{"formula": "Mg4ZnO5", "sg": "R-3m", "xc": "SevenNet-l3i5 (machine-learned potential)", "Hill-averaged shear modulus G_H [GPa]": 85.68, "VRH-averaged elastic modulus E [GPa]": 214.8, "elastic stiffness constant C11 [GPa]": 276.8, "elastic stiffness constant C12 [GPa]": 86.08, "elastic stiffness constant C13 [GPa]": 73.67, "elastic stiffness constant C33 [GPa]": 285.8}
{"formula": "Sr2ZrRuO6", "sg": "I4/m", "xc": "DFT-PBEsol", "N(E) within ~0.2 eV of E_F [states/eV per atom]": 0.269, "spin polarization near E_F [%]": -94.66, "maximum local spin moment [μB]": 1.388}
{"formula": "SiO2", "sg": "P3121", "xc": "DFT (LDA)", "lowest q = 0 optical phonon frequency ν_opt (minus sign if imaginary) [cm^-1]": 128.8, "average high-frequency dielectric constant": 2.530, "orientationally averaged refractive index in the long-wavelength limit": 1.591, "birefringence n_∥ − n_⊥ relative to the optic axis": 0.009, "experimental value": "electronic permittivity = 2.4 (α-quartz), refractive index = 1.544 (quartz, optical frequencies), size of the birefringence = 0.009 (quartz, amethyst quartz)"}
{"formula": "Mg2Zn4S3Te3", "sg": "P3m1, trigonal", "xc": "DFT (LDA)", "remark": "doubtful: it includes the strain energy of another functional's geometry", "formation energy [eV atom⁻¹]": -0.73}
{"formula": "galena (lead monosulfide)", "sg": "Fm-3m, cubic", "case": "+2.4% uniaxial strain parallel to [111]", "xc": "DFT-PBE", "a-axis length [angstrom]": 6.025, "D_calc [g/cm³]": 7.270, "average nearest-neighbor distance ⟨d_NN⟩ [angstrom]": 3.013, "d_min(S–first shell) [angstrom]": 3.013, "maximum first-shell bond length around sulfur [angstrom]": 3.013, "average strain perpendicular to the loading direction [%]": -0.773, "experimental value": "unstrained PbS (Fm-3m): density = 7.5 g/cm³ (300 K); unstrained PbS (halite, Fm-3m): a = 5.936 Å (298 K)"}
{"formula": "Fe4CoPd", "sg": "Pm, monoclinic", "xc": "DFT (r2SCAN)", "N(E) within ~0.2 eV of E_F [states/eV per atom]": 0.604, "spin polarization near E_F [%]": -60.44, "maximum local spin moment [μB]": 2.933}
{"formula": "SiGe", "sg": "P6_3/mmc, hexagonal", "case": "+1.2% uniaxial strain parallel to [11-20]", "xc": "GFN1-xTB (tight binding)", "remark": "without LO-TO splitting", "maximum zone-center phonon frequency (no LO-TO splitting) [cm^-1]": 388, "experimental value": "Si0.5Ge0.5 (diamond-type random alloy, Fd-3m): highest zone-centre phonon = 490 cm⁻¹ (film, 300 K, Raman scattering)"}
{"formula": "GaNbS4", "sg": "P2/m, monoclinic", "xc": "PET-OMAD-S+D3(BJ) (machine-learned potential)", "K_0 [GPa]": 51}
{"formula": "In2GaAlO6", "sg": "P-6m2", "case": "+2% biaxial strain in the (11-20) plane", "xc": "DFT-PBEsol", "a-axis length [angstrom]": 3.328, "lattice parameter c [angstrom]": 12.22, "D_calc [g/cm³]": 6.101, "average nearest-neighbor distance ⟨d_NN⟩ [angstrom]": 1.979, "d_min(In–first shell) [angstrom]": 2.188, "maximum first-shell bond length around indium [angstrom]": 2.218}
{"formula": "monteponite (cadmium monoxide)", "xc": "DFT-PBEsol", "K_0 [GPa]": 146, "experimental value": "bulk modulus = 150 GPa (powder, high-pressure X-ray diffraction)"}
{"formula": "L21 Co2FeAl", "xc": "revPBE", "remark": "doubtful", "N(E) within ~0.2 eV of E_F [states/eV per atom]": 0.254, "spin polarization near E_F [%]": 71.73}
{"formula": "lacunar spinel Mo4AlS8", "sg": "F-43m, cubic", "case": "4.5 GPa", "xc": "DFT (r2SCAN)", "volume [Å³ per atom]": 17.3, "experimental value": "Mo4AlS8 (F-43m) at ambient pressure: volume = 17.65 Å³/atom (diffraction)"}
{"formula": "BaSc2HfO6", "sg": "P4/mmm", "xc": "PW91", "theoretical band gap E_g [eV]": 1.58}
{"formula": "Mg2CrSeO8", "sg": "Amm2, orthorhombic", "xc": "PET-OMat-S (machine-learned potential)", "volume [Å³ per atom]": 12.7}
{"formula": "SnO2 (tin(IV) oxide)", "sg": "P3_221, trigonal", "xc": "hybrid DFT (HSE06)", "theoretical E_g^dir [eV]": 3.359, "experimental value": "SnO2 (P42/mnm): band gap = 3.6 eV (bulk)"}
{"formula": "TaPtS4", "sg": "P2/m", "xc": "RPBE", "remark": "doubtful: it includes the strain energy of another functional's geometry", "formation energy [eV atom⁻¹]": -0.45}